Calculated properties

rock-salt LaTe in Fm-3m / LAK / density of states within about 0.2 eV of the Fermi level 0.702 states/eV per atom / mean Fermi velocity 6.594 10⁵ m/s
VTi2HfO8 in Cmmm, +0.8% isotropic strain within the (010) plane / DFT (PBE) / net moment 0.08 μB/atom
ordered Ge0.5Si0.5O2 in P321 / PET-OMat-S (machine-learned potential) / volume 17.2 Å³/atom
GeTi2O6 in C222 / DFT (PBE) (remark: doubtful) / hole mass (harmonic mean over directions) 2.323 m_e
ordered AlP0.5Sb0.5 in P3m1 / r2SCAN meta-GGA / lowest optical phonon at the zone centre (negative if imaginary) 76.41 cm⁻¹
AlB2N2P in P3m1 / r2SCAN meta-GGA / energy of formation -0.73 eV/atom
Li13Ge5 in P-3m1 / r2SCAN meta-GGA / calculated band gap 0.00 eV
GaAlIn2O6 in Cm, +4.5% biaxial strain parallel to (100), zero out-of-plane strain / PET-OMat-S (machine-learned potential) / energy relative to the unstrained cell 39.16 meV/atom / mean in-plane stress, positive in tension 10.38 GPa
magnesium orthogermanate in Fd-3m / DFT-LDA / volume 9.9 Å³/atom; vs lab value: volume 10.01 Å³/atom (diffraction)
Rb5PBr2 in P4/mmm / DFT (PBEsol) / density 2.175 g/cm³ / mean distance to the nearest neighbour 3.332 Å / lattice constant a 6.014 Å / lattice constant c 13.05 Å / mean distance from the Br site to its 5 nearest neighbours 3.287 Å
ordered InP0.5Sb0.5 in P-4m2 / DFT (PBEsol) / volume 24.2 Å³/atom
ScYSi2O7 in C2/m / WC (remark: doubtful: it includes the strain energy of another functional's geometry) / energy of formation -3.29 eV/atom